Simulation summary

- TaPtS4 (P2/m, monoclinic), under 1 GPa pressure: r2SCAN+D3(BJ) d_max from Ta to its first coordination shell 2.473 angstrom, relative change in volume ΔV/V0 -2.602 %
- Ta5N6 (P6_3/mcm, hexagonal), +1% uniaxial deformation along [11-20]: PET-OMAD-S (machine-learned potential) average volume per atom 10.9 Å³ per atom [observed: unstrained Ta5N6 (P63/mcm): volume = 10.92 Å³/atom (diffraction)]